DFT results

Q: What does r2SCAN give for the cesium copper vanadium nitride CsCuVN2 (space group P-4m2) (remark: doubtful)?
A: The maximum spin magnetic moment on a single atom is 1.035 μB.

Task: estimate the LDA result for LiFeC2O6 (space group R32).
Answer: maximum spin magnetic moment on a single atom 3.996 μB

Q: What does r2SCAN+rVV10 give for Ge2V2Te5 (space group P3m1)?
A: The maximum spin magnetic moment on a single atom is 2.565 μB.

Task: estimate the PBEsol result for the manganese tungsten silicide MnW2Si (space group Fm-3m) (remark: not the ground state).
Answer: maximum spin magnetic moment on a single atom 1.767 μB

Q: What does LDA give for In2MnFeO6 (space group P-6m2) (+2.25% shear strain between [0001] and [1-100])?
A: The maximum spin magnetic moment on a single atom is 4.072 μB.

Task: estimate the AM05 result for the magnesium cobalt oxide MgCoO2 (space group Pmn21) (-1% (010) biaxial strain).
Answer: maximum spin magnetic moment on a single atom 2.494 μB

Q: What does PBE+U give for the rubidium potassium manganese fluoride RbKMnF4 (space group P4/mmm)?
A: The maximum spin magnetic moment on a single atom is 4.660 μB.

Task: estimate the PBE result for the copper chromium vanadium sulfide CuCr4VS8 (space group F-43m) (-1.5% (001) biaxial strain) (remark: not the ground state).
Answer: maximum spin magnetic moment on a single atom 2.819 μB, strain energy 3.515 meV atom⁻¹ and average in-plane normal stress (+ tensile, − compressive) -2.040 GPa

Task: estimate the PBE result for CoCr2O4 (space group F-43m).
Answer: maximum spin magnetic moment on a single atom 2.817 μB

Task: estimate the vdW-DF-C09 result for the lithium cobalt oxide LiCo3O6 (space group C2/m) (+2% (001) biaxial strain).
Answer: maximum spin magnetic moment on a single atom 0.538 μB, strain energy 9.530 meV atom⁻¹ and average in-plane normal stress (+ tensile, − compressive) 7.681 GPa

Task: estimate the LDA result for antiferrodistortive europium titanate.
Answer: maximum spin magnetic moment on a single atom 6.454 μB

Task: estimate the r2SCAN result for Gd2O3 (space group P-4m2).
Answer: maximum spin magnetic moment on a single atom 6.827 μB

Task: estimate the r2SCAN result for the sodium copper cobalt fluoride Na4CuCoF8 (space group I4/mcm).
Answer: maximum spin magnetic moment on a single atom 2.710 μB

Task: estimate the PBEsol result for Cr2O3 (space group R-3c) (+2% biaxial strain in the (10-10) plane, other dimensions held).
Answer: maximum spin magnetic moment on a single atom 2.583 μB, strain energy 11.06 meV atom⁻¹ and average in-plane normal stress (+ tensile, − compressive) 9.708 GPa
In experiments on unstrained Cr2O3 (corundum, R-3c), the ordered moment is 2.8 μB (for Cr, neutron diffraction).

Task: estimate the LDA result for manganese phosphorus triselenide (space group C2).
Answer: maximum spin magnetic moment on a single atom 2.272 μB
When MnPSe3 (layered rhombohedral, R-3) is measured, the ordered moment is 4.666 μB (powder, for Mn, 15 K, neutron magnetic PDF).

Q: What does PBE+U give for the potassium manganese oxide K6Mn2O7 (space group P21/c)?
A: The maximum spin magnetic moment on a single atom is 2.860 μB.